DFT results

With HISS, we obtain for CuV$_{2}$O$_{6}$ in P$\bar{1}$ (-1% [001] uniaxial strain) a largest spin moment on one atom of 0.799 μB. In the lab, unstrained CuV2O6 (triclinic, P-1) shows an ordered moment of 0.7 μB (for Cu, 0 K, powder neutron diffraction with NMR extrapolation).
With DFT-PBEsol, we obtain for Cs2ReF6 in P-3m1 (+0.75% biaxial strain in the (0001) plane) a largest spin moment on one atom of 2.457 μB, an energy relative to the unstrained cell of 0.071 meV/atom and a mean in-plane stress, positive in tension of 0.337 GPa.
Calculations on LiFeI$_{4}$ in P2/m (collinear AFM, moments changing sign from one (010) plane to the next) with MS1 yield a largest spin moment on one atom of 3.760 μB.
Calculations on PbReF$_{6}$ in R$\bar{3}$ with PBEsol+SOC yield a largest spin moment on one atom of 2.348 μB and a largest orbital moment on one atom, in size of 0.149 μB.